Calculated properties

| Compound | Symmetry | Functional | Calculated E_g [eV] | measured |
|---|---|---|---|---|
| AlCuLi4Se4 | I-42m | r2SCANh | 3.08 | - |
| Tc2TaTi2 | I4mm | r2SCAN+rVV10 | 0.00 | - |
| ThNF | F-43m | HSE06 | 4.73 | ThNF (R-3m): band gap 3.0 eV (approximate experimental value) |
| NiMnF4 | P21212 | r2SCAN+U | 3.78 | - |
| Fe5Na2F12 | P-1 | r2SCAN+U | 2.65 | - |
| CdK2Cl4 | Cmmm | r2SCAN+rVV10 | 4.53 | - |
| PdBrF | Pmmn | HSE06 | 1.71 | - |
| TaMn2O6 | P42/mnm | PBE | 0.00 | - |